Task: estimate the r2SCAN+rVV10 result for a Cd3Te2Se(132) slab [Imm2].
Answer: surface energy per unit area 0.4 J m-2

Q: What does DFT (r2SCAN) give for Sc6Zr2O [P-3m1]?
A: The mass per unit volume is 4.03 g cm⁻³, the E_hull (compound itself excluded from the hull) is 35 meV/atom, the cohesion energy is 4.95 eV atom⁻¹ and the Fermi-level density of states is 0.83 per eV per atom.

Task: estimate the r2SCAN+rVV10 result for ZnAlAsSe [Cc].
Answer: mass per unit volume 4.52 g cm⁻³, E_hull (compound itself excluded from the hull) 31 meV/atom and cohesion energy 3.48 eV atom⁻¹

Task: estimate the r2SCAN+rVV10 result for a CdZn4Se4S(152) slab [Imm2].
Answer: surface energy per unit area 0.6 J m-2

Task: estimate the DFT (r2SCAN) result for a MnCoGa2(110) slab [P4/mmm].
Answer: E_vac − EF 4.6 eV

Q: What does hybrid DFT (HSE06) give for BeSnP2 [I-42d]?
A: The HSE06 Fermi surface complexity factor for electrons is 4, the smallest principal electron effective mass (HSE06) is 0.24 m_0, the HSE06 electron effective mass along the heaviest direction is 2.53 m_0, the min[E_CB2(k) − E_CB1(k)] for k near the CBM (HSE06) is 0.13 eV, the assured n-type complexity factor calculated with the HSE06 hybrid functional is 4 and the assured DOS mass md* for electrons from HSE06 is 0.87 m_0.

Task: estimate the DD-r2SCANH with spin-orbit coupling result for Ba5Bi2O2 [Ima2].
Answer: Eg^dir − Eg (DD-r2SCANH) 0.11 eV

Task: estimate the DFT (r2SCAN) result for SrNi4O8 [R-3m].
Answer: maximum magnetic moment on an individual atom 1.66 μ_B, μ_0M_s 0.00 T and ferromagnetic stabilization energy relative to the lowest competing magnetic order -5 meV per magnetic atom

Q: What does Boltzmann equation in r2SCAN give for MgIn10O16 [R3m]?
A: The ratio of coherence conductivity κc to total lattice thermal conductivity κL at 300 K (BTE with the r2SCAN functional) is 6.64 %, the ratio of κL in the most conductive direction to that in the least conductive at 300 K (Boltzmann transport, r²SCAN) is 1.38, the lattice thermal conductivity along the least conductive direction at 300 K (BTE, r2SCAN) is 5.75 W/(m·K), the average phonon broadening relative to mode frequency at 300 K from the BTE with the r2SCAN functional is 1.56 % and the directionally averaged lattice contribution to the thermal conductivity at 300 K (DFT, r2SCAN) is 7.2 W/(m·K).

Q: What does r2SCAN+rVV10 give for the (010) surface plane of lanthanum dititanate (La2Ti2O7) [Cmc21]?
A: The ionization energy is 6.8 eV.

Task: estimate the G₀W₀@PBEsol result for Ni6ZnSb [Fm-3m] (start: PBEsol).
Answer: PBEsol+G0W0 quasiparticle lifetime of electrons 2 eV above the Fermi level 6.6 fs, electron IMFP at 2 eV from PBEsol-based G0W0 5.1 nm, PBEsol+G0W0 quasiparticle lifetime of holes 2 eV below the Fermi level 1.6 fs, hot-hole inelastic scattering length at 2 eV by G0W0 starting from PBEsol 0.2 nm and electron IMFP at 5 eV from PBEsol-based G0W0 1.9 nm

Task: estimate the DFT (r2SCAN) result for HfSnO4 [Cmmm].
Answer: volume per atom 12 A^3/atom

Q: What does r2SCAN+rVV10 give for Sr2Nb5O9 [P4/mmm]?
A: The principal plasma energy ratio ħω_p,mid/ħω_p,max is 1, the solar absorptance αs (flat surface) is 61 %, the visible light transmittance of a film 10 nm thick is 50 %, the −Re(ε)/Im(ε) at a wavelength of 633 nm is 0.00, the reflectance at 633 nm is 31 % and the reflectance difference between polarizations at 633 nm is 13 points.

In the lab, Ca3Ga3TaSi2O14 (P321) shows a density of 4.63 g/cm³ (langasite type, single crystal, 298 K).
Q: What does hybrid DFT (HSE06) give for catangasite (calcium tantalum gallium silicate)?
A: The calculated lowest direct bandgap is 5.99 eV, the mass per unit volume is 4.60 g cm⁻³ and the E_hull (compound itself excluded from the hull) is -6 meV/atom.

As measured, ZnSiP2 (I-42d) has a formation enthalpy of -123.9 kJ/mol.
Task: estimate the hybrid DFT (HSE06) result for chalcopyrite ZnSiP2 [I-42d].
Answer: enthalpy of formation -0.4 eV atom⁻¹

Task: estimate the r2SCAN+rVV10 result for an Ag3GeTe4(101) slab [I-42m].
Answer: surface energy per unit area 0.4 J m-2

Q: What does DFT (r2SCAN) give for K2GeTe4 [P21/c]?
A: The magnetic moment is 0.0 μB/atom.

Q: What does r2SCAN+DMFT at 600 K with a fixed double counting, paramagnetic, with an assumed rate for phonons give for Fe5Si [P-3m1]?
A: The electrical resistivity ρ of the paramagnetic phase at 600 K from DMFT is 138 μΩ cm and the S(600 K) from paramagnetic DMFT is 0.0 uV/K.

As measured, HgIn2S4 (Fd-3m) has a band gap of 1.67 eV (10 K, optical transmission).
Q: What does hybrid DFT (HSE06) give for HgIn2S4 [Fd-3m]?
A: The calculated bandgap is 1.4 eV.

Task: estimate the DFT (r2SCAN) result for BaCaMg [I4/mmm].
Answer: shear modulus of elasticity 7 GPa and Young's modulus (Y) 18 GPa

Task: estimate the hybrid DFT (HSE06) result for CaIn2P2 [P63/mmc].
Answer: calculated lowest direct bandgap 1.26 eV

Task: estimate the r2SCAN+U result for rhodochrosite (manganous carbonate).
Answer: magnetic moment 0.0 μB/atom

Q: What does DFT (r2SCAN) give for DyAgIn2 [I4/mmm]?
A: The mass per unit volume is 9.11 g cm⁻³, the E_hull (compound itself excluded from the hull) is 4 meV/atom and the Fermi-level density of states is 0.30 per eV per atom.

Q: What does HSE06+D3 give for CuPt-ordered Ga2AsP [R3m] (remark: without LO-TO splitting)?
A: The highest-frequency Γ mode without LO–TO splitting is 375 cm^-1.